Mg2ZnBeTe4 (space group Pmn2_1) / HSE06 / calculated minimum direct band gap 2.82 eV
YGeTe3 (space group C2/m) / HSE06 / calculated minimum direct band gap 1.77 eV / calculated energy gap including spin-orbit interaction 1.11 eV
LaP2O2N3 (space group P2_1/c) / HSE06 / calculated minimum direct band gap 5.31 eV
Ta2Ir2GaSb (space group I-42d) / HSE06 / calculated minimum direct band gap 1.37 eV
Sr2InGaO5 (space group Ima2) / HSEsol / calculated minimum direct band gap 3.06 eV / calculated energy gap including spin-orbit interaction 3.05 eV / density 5.72 g cm⁻³ / E_compound − E_competing phases 0 meV/atom
InAlO3 (space group R3c) / HSE06 / calculated minimum direct band gap 4.12 eV
MgZnBeTe3 (space group P1) / HSEsol / calculated minimum direct band gap 3.17 eV / calculated energy gap including spin-orbit interaction 2.70 eV / density 4.88 g cm⁻³ / E_compound − E_competing phases 26 meV/atom
H6Si4O5 (space group P321) / HSE06 / calculated minimum direct band gap 6.53 eV
Sr2SnO4 (space group Cmce) / HSE06 / calculated minimum direct band gap 4.72 eV / calculated energy gap including spin-orbit interaction 4.61 eV [measured: optical gap 4.6 eV (roughly, at an unstated temperature, by optical absorption)]
Ca15Mg6Sb4As2S12 (space group C2/m) / HSE06 / calculated minimum direct band gap 2.38 eV / calculated energy gap including spin-orbit interaction 1.98 eV
GdHg8P15 (space group P1) / HSE06 / calculated minimum direct band gap 0.25 eV
10H-SiC (space group P3m1) / HSE06 / calculated minimum direct band gap 4.12 eV / density 3.24 g cm⁻³ / E_compound − E_competing phases -276 meV/atom [measured: SiC (6H, P63mc): density 3.218 g/cm³ (300 K, X-ray powder diffraction); SiC (cubic, F-43m): smallest direct gap 6.0 eV (300 K)]
ZnTe (space group F-43m) / HSE06 / calculated minimum direct band gap 2.32 eV [measured: band gap 2.26 eV (bulk)]
Al2TiO5 (space group C2/m) / HSE06 / calculated minimum direct band gap 4.75 eV
In2(NH2)S2F (space group C2/m) / HSE06+D3 / calculated minimum direct band gap 1.91 eV / calculated energy gap including spin-orbit interaction 1.91 eV / density 4.65 g cm⁻³ / E_compound − E_competing phases 99 meV/atom
CuNbO3 (space group R-3) / r2SCAN / calculated minimum direct band gap 1.31 eV [measured: CuNbO3 (C2/m): smallest direct gap 2.09 eV (powder, diffuse reflectance)]
scheelite-type ScVO4 / HSE06 / calculated minimum direct band gap 3.98 eV [measured: ScVO4 (I41/amd): optical gap 3.49 eV (77 K, lowest band of the luminescence excitation spectrum)]
KBaInP2 (space group Pbcm) / HSE06 / calculated minimum direct band gap 1.76 eV
KNaMgSnSe4 (space group C2/c) / HSE06 / calculated minimum direct band gap 1.88 eV
CaHgMo2O8 (space group I-4) / HSE06 / calculated minimum direct band gap 3.36 eV / calculated energy gap including spin-orbit interaction 3.24 eV
DyYGaAlO6 (space group P-1) / r2SCAN (remark: 4f levels left out) / calculated minimum direct band gap 5.69 eV
Mg2ZnTe3 (space group Cmc2_1) / HSE06 / calculated minimum direct band gap 2.95 eV / calculated energy gap including spin-orbit interaction 2.66 eV / density 4.28 g cm⁻³ / E_compound − E_competing phases 10 meV/atom
LiAl5Sb4Te2 (space group Cm) / HSE06 / calculated minimum direct band gap 1.62 eV / calculated energy gap including spin-orbit interaction 1.40 eV
Hg3Te2Br2 (space group I213) / HSE06 / calculated minimum direct band gap 2.66 eV / calculated energy gap including spin-orbit interaction 2.47 eV [measured: band gap 2.7 eV (cubic)]